{"compound": "tetragonal NbAs (niobium monoarsenide)", "space_group": "No. 109", "method": "DFT (PBE)", "volume per atom [Å³ per atom]": 18, "experiment": "volume 17.39 Å³/atom (diffraction)"}
{"compound": "monoclinic InGaBAl3P6", "space_group": "No. 8", "method": "PBE+D3(BJ)", "remark": "doubtful: it includes the strain energy of another functional's geometry", "E_f [eV per atom]": -0.3}
{"compound": "α-MoO3", "space_group": "Pnma", "system": "sheet, 1 layer", "method": "r2SCAN meta-GGA", "IP [eV]": 8.9, "experiment": "MoO3 (Pnma): ionisation energy 9.5 eV"}
{"compound": "PtAl", "space_group": "P4/mmm", "system": "(110) surface, 9.0 Å film", "method": "EAM (force field)", "E_surf [J/m^2]": 1.0}
{"compound": "AlAs (aluminium arsenide)", "system": "(110) surface, 6.0 Å slab", "method": "vdW-DF", "IP [eV]": 5.4, "experiment": "AlAs (F-43m): ionisation energy 6 eV"}
{"compound": "cubic In (indium metal)", "space_group": "No. 229", "system": "(001) surface, 5.7 Å slab", "method": "PET-OMat-S (machine-learned potential)", "E_surf [J/m^2]": 0.4, "experiment": "In (I4/mmm): mean surface energy 0.63 J/m² (generally measured just below melting point)"}
{"compound": "SrMg2CS", "space_group": "P3m1", "system": "neutral S interstitial, 30-atom cell, from the pure elements", "method": "MACE-MPA-0+D3(BJ) (machine-learned potential)", "formation energy [eV]": -1.0}
{"compound": "monoclinic Hf2SnS6", "space_group": "No. 12", "system": "nanosheet, 2L", "method": "optB88-vdW", "CBM depth below vacuum [eV]": 6.0}
{"compound": "GaAlN2", "system": "thin (11-20)-oriented layer, roughly 8 Å in thickness, outermost Ga sites occupied by Sc", "method": "r2SCAN meta-GGA", "IP [eV]": 4.5}
{"compound": "monoclinic MgNiCr2O8", "space_group": "No. 12", "method": "MACE-MPA-0 (machine-learned potential)", "K0 [GPa]": 64}
{"compound": "cubic HgTi3", "space_group": "No. 221", "method": "DFT-LDA", "length of lattice vector a [Å]": 4.036, "experiment": "a = 4.165 Å (δ, AuCu3 (L1_2) type)"}
{"compound": "orthorhombic Y2Sc3N5", "space_group": "No. 71", "system": "(010) surface, 4.6 Å slab", "method": "PET-MAD-S 1.6 (machine-learned potential)", "E_surf [J/m^2]": 1.1}
{"compound": "orthorhombic InGaN2", "space_group": "No. 31", "method": "CHGNet 0.3.0 (machine-learned potential)", "Debye temperature derived from elastic moduli [K]": 362.0}
{"compound": "orthorhombic TiTaAl4", "space_group": "No. 38", "system": "(010) surface, 7.9 Å slab", "method": "DFT (PBEsol)", "density of electronic states g(E) within roughly 0.2 eV on either side of the Fermi level [states/eV per atom]": 0.517}
{"compound": "MoSiC2", "space_group": "P-4m2", "system": "neutral Si-on-Mo antisite, 32-atom cell", "method": "DFT (PBEsol)", "mean outward relaxation of the nearest neighbours around the defect [Å]": -0.109, "maximum atomic displacement in the host lattice [Å]": 0.117}
{"compound": "rock salt yttrium monophosphide", "space_group": "No. 225", "method": "DFT-LDA", "K0 [GPa]": 96}